Computed values

Nb by PBE+SOC → density of states within about 0.2 eV of the Fermi energy 1.559 states/eV per atom, ⟨vF⟩ 5.462 10⁵ m/s
rutile-type F2Mg by PBE → mean atomic volume 11 A^3/atom [measured: volume 10.73 Å³/atom (diffraction)]
tetragonal CuI2O2Sr2 (I4/mmm, No. 139), uniaxial strain ε = -1.6% along [110] by LDA → strain energy 2.192 meV atom⁻¹, stress along the uniaxial loading direction (positive for tension) -2.025 GPa
tetragonal Bi2MnNa2Zn (P-4m2, No. 115) by SevenNet-0 (machine-learned potential) → formation energy -0.1 eV per atom
Br3V, two-dimensional crystal by PBEsol → magnetic moment 0.5 μB per atom
ClK by PBEsol → mean atomic volume 30 A^3/atom [measured: volume 30.94 Å³/atom (diffraction)]
trigonal ordered AlP0.25As0.375Sb0.375 (P3m1, No. 156) by MACE-MPA-0 (machine-learned potential) (remark: without LO-TO splitting) → highest optical phonon frequency at Γ 419 cm⁻¹
AgCuAl2 (P4mm), +3% uniaxial strain along [100] by PBE → density of states within about 0.2 eV of the Fermi energy 0.365 states/eV per atom
T′-La2CuO4 (I4/mmm), +1.2% uniaxial strain along [110] by PBEsol → mean atomic volume 14 A^3/atom [measured: unstrained La2CuO4 (Cmce): volume 13.63 Å³/atom (diffraction)]
tetragonal Br3Li6N (I4/m, No. 87), uniaxial strain ε = -1.5% along [100] by PBE (remark: doubtful) → hole effective mass mh* harmonically averaged over directions 2.356 m₀
monoclinic ordered Hg0.375Zn0.625S (Pm, No. 6), uniaxial strain ε = +3% along [010] by PBE → hole effective mass mh* harmonically averaged over directions 0.343 m₀
Ta2VC3 (C2/c) by rSCAN → density of states within about 0.4 eV of the Fermi energy 0.424 states/eV per atom